Calculated properties

When Fe2B (I4/mcm) is measured, the volume is 9.24 Å³/atom (diffraction). When tetragonal Fe2B (I4/mcm) is calculated with revPBE+D3, the mean atomic volume is 8.7 Å^3/atom.
As measured, V2C (Pbcn) has a volume of 10.99 Å³/atom (diffraction). When V2C (Pbcn) is calculated with revPBE, the mean atomic volume is 11.1 Å^3/atom.
In experiments on MoSi2 (I4/mmm), the volume is 13.42 Å³/atom (diffraction). When α-moly disilicide (#139) is calculated with LAK, the mean atomic volume is 13.5 Å^3/atom.
Experiment gives KPb2Cl5 (P21/c) a volume of 27.44 Å³/atom (diffraction). We ran DFT-LDA on potassium lead chloride (KPb2Cl5) (#14) and found that its mean atomic volume is 25.2 Å^3/atom.
When europium (Eu) (#229) is calculated with B3LYP, the mean atomic volume is 50.2 Å^3/atom.
When calcium metavanadate (CaV2O6) (#12) is calculated with B3LYP (remark: it relaxed far from the starting structure), the mean atomic volume is 15.6 Å^3/atom.
In experiments on ZnFe2O4 (Fd-3m), the volume is 10.74 Å³/atom (diffraction). We ran RPBE on spinel ZFO (#227) and found that its mean atomic volume is 11.3 Å^3/atom.
Experiment gives KBO2 (R-3c) a volume of 14.37 Å³/atom (diffraction). We ran r2SCAN meta-GGA on KBO2 (R-3c) and found that its mean atomic volume is 14.1 Å^3/atom.